Relaxed structures from a DFT study of Au on Ca's site in CaF2 (Fm-3m)

They can include metastable forms and reference structures, such as a clean host or a free molecule. Learned potentials proposed many of the starting structures, and made any amorphous part.

A periodic cell (AuCa19F40, charge -2, net moment 1 μB), relaxed in DD-RSH-CAM:
60
Lattice="-2.7192 5.4383 8.1575 8.1575 5.4383 2.7192 -8.1575 5.4383 -2.7192" pbc="T T T"
F -6.54 7.04 -1.088
Au 0 0.001 0
Ca -2.725 2.714 -0.017
Ca -5.43 5.439 0.007
Ca 0.001 5.439 0.001
Ca -2.724 8.165 -0.017
F -4.089 4.074 1.322
F -1.376 4.127 1.303
F -4.089 6.804 1.323
F -1.376 6.751 1.303
F 1.303 4.127 1.377
F 3.986 4.097 1.388
F 1.303 6.751 1.377
F 3.986 6.781 1.388
F -4.184 9.532 1.355
F -6.801 6.784 1.466
F -1.63 9.277 1.617
F 1.617 9.277 1.631
Ca -0.016 2.714 2.727
Ca -2.717 5.439 2.663
Ca 2.663 5.439 2.719
Ca -5.437 8.158 2.72
Ca -0.016 8.165 2.726
Ca -2.724 10.877 2.727
F -9.245 9.277 3.823
F -1.386 4.097 3.986
F -4.073 6.784 3.973
F -1.386 6.782 3.986
F 1.323 4.074 4.09
F 1.323 6.804 4.09
F 3.974 6.784 4.075
F -6.691 9.532 4.084
F -4.04 9.512 4.069
F -4.04 12.243 4.068
F -1.331 9.535 4.173
F 1.356 9.532 4.186
F -1.331 12.22 4.173
F 6.527 7.04 4.336
Ca 0.007 5.439 5.432
Ca -2.701 8.152 5.433
Ca 2.72 8.158 5.439
Ca -5.38 10.877 5.44
Ca -2.701 13.603 5.433
Ca 0 10.878 5.496
F -4.335 7.04 6.527
F -1.087 7.04 6.542
F 4.085 9.532 6.692
F 1.467 6.784 6.803
F -6.704 9.535 6.771
F 1.371 9.512 6.836
F -4.02 9.565 6.782
F -6.703 12.22 6.771
F -4.02 12.189 6.782
F 1.372 12.242 6.837
F -1.342 9.566 6.856
F -1.341 12.189 6.856
Ca 0.007 8.152 8.175
Ca 2.713 10.877 8.152
Ca 0.007 13.603 8.175
F 3.823 9.276 9.246

A periodic cell (AuCa19F40, charge -3), relaxed in DD-RSH-CAM:
60
Lattice="-2.7192 5.4383 8.1575 8.1575 5.4383 2.7192 -8.1575 5.4383 -2.7192" pbc="T T T"
Au -7.562 6.043 -2.096
F -5.721 7.846 -0.257
Ca -2.759 2.705 -0.038
Ca -5.459 5.52 -0.037
Ca -2.786 8.18 -0.049
F -1.451 4.184 1.226
F -4.157 4.049 1.295
F 1.188 4.144 1.3
F 1.279 6.696 1.331
F -1.394 6.806 1.257
F -4.028 6.73 1.362
F 3.99 6.789 1.366
F -4.145 9.525 1.354
F -6.878 6.672 1.533
F -1.544 9.377 1.474
F 1.719 9.12 1.732
Ca -2.731 5.386 2.642
Ca -5.461 8.106 2.605
Ca 0.064 2.655 2.714
Ca 2.619 5.356 2.68
Ca -0.039 8.157 2.69
Ca -2.715 10.864 2.696
F -1.439 6.735 3.92
F -9.373 9.379 3.909
F -1.384 4.041 3.974
F 3.884 6.726 4.029
F -4.11 6.763 3.994
F 1.256 6.768 4.036
F -6.728 9.446 4.047
F -4.062 9.473 4.013
F -4.035 12.226 4.032
F 1.274 4.094 4.126
F -1.393 9.485 4.125
F 1.281 9.478 4.218
F -1.351 12.169 4.203
F 6.346 7.171 4.436
Ca -0.021 5.429 5.437
Ca -2.732 8.116 5.422
Ca 2.675 8.118 5.395
Ca -5.386 10.834 5.367
Ca -2.706 13.603 5.428
Ca -0.038 10.811 5.514
F -1.008 7.141 6.389
F -4.25 6.921 6.63
F 1.487 6.696 6.731
F -6.679 9.529 6.728
F -4.041 9.526 6.714
F 4.064 9.504 6.699
F -6.637 12.173 6.666
F -4.03 12.189 6.718
F -1.391 9.587 6.842
F -1.356 12.23 6.841
F 1.355 12.19 6.85
F 1.353 9.445 6.864
Ca -2.772 10.89 8.113
Ca 2.731 10.861 8.162
Ca -0.004 13.601 8.163
Ca -0.046 8.131 8.269
F 3.924 9.35 9.339
F 1.321 9.602 9.483

A periodic cell (AuCa19F40, charge -4, net moment 1 μB), relaxed in DD-RSH-CAM:
60
Lattice="-2.7192 5.4383 8.1575 8.1575 5.4383 2.7192 -8.1575 5.4383 -2.7192" pbc="T T T"
F -5.736 7.865 -0.244
Ca -5.539 5.546 -0.086
Ca -2.808 2.699 0.014
Ca -0.082 5.458 0.015
Ca -2.8 8.163 -0.015
F -1.517 4.169 1.226
F -4.209 4.023 1.332
F 4.039 4.167 1.349
F -1.432 6.795 1.297
F 1.143 4.173 1.386
F -4.067 6.712 1.362
F 1.244 6.726 1.364
F 3.903 6.774 1.441
F -4.161 9.51 1.383
F -1.553 9.361 1.488
F -6.89 6.672 1.578
F 1.596 9.197 1.635
Ca 0.078 2.606 2.711
Ca 2.588 5.323 2.73
Ca -2.781 5.359 2.666
Ca -5.483 8.101 2.675
Ca -2.716 10.852 2.716
Ca -0.059 8.164 2.76
F -9.233 9.2 3.801
F -1.425 3.992 3.914
F -1.477 6.687 3.922
F -4.131 6.723 3.991
F 1.304 6.732 4.007
F -4.042 9.438 4.048
F 3.899 6.719 4.095
F -6.677 9.414 4.148
F -1.437 9.525 4.125
F -4.02 12.2 4.068
F 1.239 4.092 4.213
F 1.303 9.512 4.164
F -1.351 12.154 4.205
F 6.43 7.078 4.365
Ca 2.585 8.098 5.42
Ca -5.355 10.785 5.423
Ca -2.698 13.594 5.427
Ca -0.091 5.541 5.521
Ca -0.057 10.745 5.532
Ca -2.599 8.046 5.557
F -0.288 7.83 5.778
F -4.429 7.046 6.582
F 4.046 9.455 6.721
F -6.632 12.177 6.696
F 1.55 6.63 6.816
F -6.72 9.531 6.8
F -4.015 9.544 6.756
F -4.037 12.194 6.761
F 1.423 9.51 6.892
F -1.379 12.158 6.864
F 1.334 12.17 6.896
F -1.41 9.604 6.971
Au -1.947 6.198 8.189
Ca 0.036 8.179 8.201
Ca 2.76 10.868 8.183
Ca -0.019 13.572 8.181
F 3.909 9.327 9.367

A periodic cell (AuCa19F40, charge +1, net moment 2 μB), relaxed in DD-RSH-CAM:
60
Lattice="-2.7192 5.4383 8.1575 8.1575 5.4383 2.7192 -8.1575 5.4383 -2.7192" pbc="T T T"
F -4.138 4.071 -1.355
F -6.629 7.005 -1.18
Au 0 0 -0.001
Ca -2.749 2.75 0.009
Ca 0.001 5.439 0
Ca -5.417 5.51 0.036
Ca -2.731 8.119 -0.047
F -1.259 9.601 1.119
F -4.076 4.09 1.34
F 1.271 9.783 1.274
F -1.368 4.048 1.388
F 4.026 4.092 1.373
F 1.344 4.205 1.361
F -6.807 6.811 1.439
F -4.064 6.804 1.392
F -1.344 6.83 1.4
F 1.387 6.924 1.361
F -4.01 9.513 1.372
Ca -2.712 5.433 2.739
Ca 2.756 5.456 2.722
Ca -5.427 8.148 2.736
Ca 0.012 8.147 2.74
Ca -2.75 10.874 2.731
Ca 0.064 2.769 2.763
F 7.041 6.713 3.981
F -1.385 9.504 3.987
F 1.352 9.519 4.021
F -1.386 12.234 4.007
F 1.411 4.107 4.099
F -4.069 6.797 4.138
F 1.383 6.802 4.066
F 4.164 6.811 4.083
F -6.881 9.506 4.077
F -4.1 9.514 4.092
F -4.128 12.21 4.06
F -1.331 4.083 4.152
F -1.332 6.812 4.172
F -9.757 9.604 4.178
Ca 0.033 5.442 5.429
Ca -2.729 8.17 5.419
Ca 2.71 8.169 5.423
Ca -5.472 10.86 5.436
Ca -0.006 10.884 5.419
Ca -2.781 13.547 5.397
F 4.09 9.506 6.72
F 1.292 6.803 6.787
F -4.104 9.392 6.799
F -1.373 9.486 6.759
F 1.347 9.513 6.766
F -4.063 12.111 6.798
F -6.743 12.224 6.786
F 1.359 12.226 6.819
F -1.349 12.269 6.771
F -3.987 6.534 6.885
F -1.459 6.716 7.039
Ca 2.699 10.806 8.124
Ca 0.031 13.567 8.149
Ca 0.015 8.198 8.206
F 3.911 9.311 9.336
F 1.421 12.247 9.514

A periodic cell (AuCa19F40, charge +2, net moment 3 μB), relaxed in DD-RSH-CAM with forces of up to 0.12 eV/Å left:
60
Lattice="-2.7192 5.4383 8.1575 8.1575 5.4383 2.7192 -8.1575 5.4383 -2.7192" pbc="T T T"
F -6.933 6.666 -1.499
F -4.155 4.07 -1.337
F -4.155 6.806 -1.338
Ca -2.754 2.771 0.012
Ca -2.753 8.104 0.012
Ca -5.405 5.438 0.054
F -1.219 9.647 1.218
F 1.225 9.649 1.221
F -6.794 6.81 1.288
F -1.349 4.045 1.393
F 1.401 4.045 1.35
F -4.067 4.09 1.397
F -4.067 6.786 1.397
F -1.349 6.83 1.393
F 1.401 6.831 1.351
F -4.006 9.504 1.356
Ca 2.778 5.439 2.71
Ca -5.434 8.157 2.716
Ca -2.772 10.876 2.745
Ca 0.02 2.772 2.755
Ca -2.708 5.438 2.77
Ca 0.02 8.104 2.755
F 6.939 6.667 3.936
F -1.38 9.508 3.995
F 1.363 9.504 4.007
F -1.38 12.245 3.995
F 1.405 4.09 4.068
F -4.074 6.81 4.144
F 1.405 6.786 4.069
F 4.152 6.81 4.075
F -6.861 9.504 4.076
F -4.114 9.528 4.083
F -4.114 12.224 4.083
F -1.329 4.069 4.157
F -1.33 6.806 4.157
F -9.648 9.648 4.215
Ca 0.062 5.438 5.406
Ca -2.73 8.21 5.396
Ca 2.724 8.157 5.435
Ca -5.487 10.876 5.441
Ca -0.001 10.877 5.382
Ca -2.73 13.543 5.396
F 1.296 6.81 6.795
F -4.11 9.483 6.801
F -1.361 9.483 6.758
F 1.357 9.528 6.754
F 1.357 12.224 6.755
F -4.11 12.268 6.801
F -1.361 12.269 6.758
F -3.935 6.667 6.931
F -1.491 6.667 6.935
F 4.084 9.504 6.863
Ca 0.044 8.21 8.139
Ca 2.695 10.876 8.098
Ca 0.044 13.543 8.139
Au -2.717 5.435 8.153
Ca -2.714 10.877 8.155
F 1.445 9.508 9.489
F 1.445 12.245 9.489
F 4.222 9.647 9.65

A periodic cell (AuCa19F40, charge +2, atomic moments summing to 1 μB), relaxed in r2SCAN with forces of up to 0.25 eV/Å left:
60
Lattice="-2.7192 5.4383 8.1575 8.1575 5.4383 2.7192 -8.1575 5.4383 -2.7192" pbc="T T T"
F -6.935 6.602 -1.687
F -4.155 4.065 -1.334
F -4.225 6.8 -1.326
Ca -2.752 2.76 -0.017
Ca -5.413 5.398 0.064
Ca -2.798 8.071 0.084
F -6.8 6.819 1.234
F 1.388 6.783 1.334
F -4.153 9.478 1.348
F 1.199 9.535 1.304
F -1.357 3.924 1.407
F 1.413 3.984 1.368
F -4.056 4.071 1.393
F -4.112 6.748 1.435
F -1.38 6.654 1.352
F -1.505 9.31 1.493
Ca 2.77 5.429 2.701
Ca -0.04 8.095 2.73
Ca -5.477 8.169 2.733
Ca -2.786 10.761 2.735
Ca 0.018 2.818 2.807
Ca -2.723 5.412 2.784
F 6.915 6.437 3.886
F -1.383 12.242 3.926
F -1.366 6.789 4.041
F 1.426 6.81 4.048
F 1.362 9.5 4.018
F 1.356 4.126 4.086
F -4.087 6.815 4.129
F 4.199 6.787 4.064
F -6.925 9.527 4.085
F -4.15 9.505 4.1
F -1.361 9.526 4.106
F -4.081 12.187 4.063
F -1.34 4.073 4.226
F -9.64 9.876 4.264
Ca -2.746 13.497 5.339
Ca 0.062 5.558 5.413
Ca 2.751 8.145 5.416
Ca -2.683 8.217 5.421
Ca -5.496 10.887 5.447
Ca -0.001 10.9 5.364
F -1.22 7.003 6.655
F 1.386 9.566 6.714
F -1.368 12.391 6.741
F -3.928 6.782 6.84
F 1.429 6.835 6.801
F -4.115 9.531 6.812
F -1.345 9.661 6.797
F 1.33 12.243 6.755
F -4.136 12.329 6.78
F 4.074 9.495 6.914
Au -2.727 5.444 8.149
Ca 0.072 8.241 8.061
Ca 2.688 10.914 8.084
Ca -2.722 10.874 8.153
Ca 0.029 13.553 8.168
F 1.498 9.513 9.475
F 1.431 12.249 9.483
F 4.21 9.709 9.836
